First-principles data

| Crystal | Symmetry | Case | Functional | Remark | Calculated min. direct gap [eV] | expt. |
|---|---|---|---|---|---|---|
| BiSbTe₅ | Cm | -2% uniaxial strain along [010] | DD-r2SCANH | - | 0.951 | - |
| KBSiS₄ | I4̄ | - | DFT (LDA) | - | 3.447 | - |
| Mg₂CdHg₄S₇ | R3m | - | hybrid DFT (HSE06) | - | 1.098 | - |
| Na2YBiTe4 | P2/m | - | mTASK | - | 2.642 | - |
| BClBrI | P2₁/m | at 1 GPa | SCAN+rVV10 | - | 3.533 | - |
| MgAg₂GeSe₄ | I4̄ | +0.8% uniaxial strain along [100] | r2SCAN+D3(BJ)-ATM | - | 1.016 | - |
| delafossite YCuO₂ | R3̄m | - | optB88-vdW | - | 2.846 | - |
| Ca₄Cd₂SbAsBi₂ | Cm | on the lattice of Ca4Zn2SbAsBi2 | evGW0@r2SCAN | - | 1.026 | - |
| Ca₂Cu₂PAs | P6̄m2 | +1.6% uniaxial strain along [1-100], other dimensions held | DFT (r2SCAN) | doubtful: the gap is so narrow that the bands may be crossed or inverted | 0.987 | - |
| Ba₂PbF₆ | Immm | - | WC | - | 5.290 | - |
| MgZn₂Cl₆ | C2/m | on the lattice of MgCd2Cl6 | HSE06+D3(BJ) | - | 5.338 | - |
| MgMoO4 | P21/c | - | BLYP+U | - | 4.812 | MgMoO4 (C2/m): band gap 4.97 eV (single crystal, optical absorption edge) |
| Y₂Ga₂Al₃As₇ | R3m | on the lattice of In2Ga2Al3As7 | r2SCAN+D3(BJ) | - | 1.428 | - |
| Li₂BaSrAs₂ | P3̄m1 | on the lattice of Li2BaSrP2 | PBE0 | - | 2.312 | - |
| Li2PbGeS4 | I-42m | on the lattice of Li2PbGeSe4 | SOGGA11-X | - | 4.644 | - |
| GaAl₂PAs₂ | I4̄m2 | -1% uniaxial strain along [001] | hybrid DFT (HSE06) | - | 2.181 | - |
| Mg2PbHg3Se3Te3 | Cm | - | hybrid DFT (HSE06) | - | 1.250 | - |
| Ta₂O₅ | Pmmn | -1.5% uniaxial strain along [010] | GW (G0W0@r2SCAN) | - | 4.648 | unstrained Ta2O5 (Amm2): band gap 4.0 eV (powder, diffuse reflectance) |
| ScGaAlN₃ | I4mm | at 10 GPa | DFT (LDA) | - | 0.577 | - |
| BiTeBr | P6₃mc | - | HSE06+D3(BJ) | - | 1.729 | BiTeBr (P3m1): smallest direct gap 0.5 eV (295 K, absorption edge) |
| CsLi2SeCl | I4mm | - | hybrid DFT (HSE06) | - | 4.218 | - |
| hexagonal MoTe₂ | - | -0.5% uniaxial strain along [11-20] | M08-HX | - | 3.387 | unstrained MoTe2 (P63/mmc): smallest direct gap 1.06 eV (spectroscopic ellipsometry) |
| CaHfGeO₅ | C2/c | - | RS-DDH+SOC | - | 6.632 | - |
| zinc-blende CdO | - | - | hybrid DFT (HSE06) | - | 0.993 | CdO (Fm-3m): smallest direct gap 2.28 eV |